Computed values

| Crystal | Symmetry | System | Theory | Remark | Result | experiment |
|---|---|---|---|---|---|---|
| CoNi2Cu2 | R3m | - | MACE-MPA-0 (machine-learned potential) | - | volume 11 Å³ per atom | - |
| KNbF3 | Pm-3m | at 12 GPa | DFT-LDA | - | density of states within about 0.2 eV of the Fermi level 0.996 states/eV per atom | - |
| CoNi₂Si₆ (cobalt nickel silicide) | P3̄m1 | - | PET-MAD-S 1.6 (machine-learned potential) | - | volume 13 Å³ per atom | - |
| Mg-Ir compound Mg₃Ir | P6₃/mmc | - | DFT-LDA | - | calculated band gap 0.0 eV | - |
| ZrSnTe4 | P3m1 | on the lattice of TiSnTe4 | rev-vdW-DF2 | - | mean distance to the nearest neighbour 2.916 Å; mean distance from the Zr site to its 6 nearest neighbours 2.902 Å | - |
| cubic gallium mononitride | - | under uniaxial strain of -1.5% in the [111] direction | DFT-LDA | - | volume 11 Å³ per atom | unstrained GaN (P63mc): volume 11.52 Å³/atom (diffraction) |
| AlSb | F-43m | - | DFT-LDA | - | calculated band gap 1.1 eV | band gap 1.6 eV (zincblende, 0 K) |
| LiMnRhO4 | Imma | - | PBE+U | - | formation energy -1.8 eV per atom | - |
| InGaSe2 | P-6m2 | - | PBE+D3(BJ) | - | calculated smallest direct gap 0.491 eV | - |
| CsInI2 | P-3m1 | - | DFT (PBE) | - | formation energy -1.1 eV per atom | - |
| GeO₇Sc₂Si | Cm | (010) in-plane biaxial strain of +2.4% | HSE06 hybrid DFT | - | calculated smallest direct gap 6.423 eV | - |
| Y2Sc3InN6 | C2/m | - | r2SCAN meta-GGA | without LO-TO splitting | highest zone-center phonon 609 cm⁻¹ | - |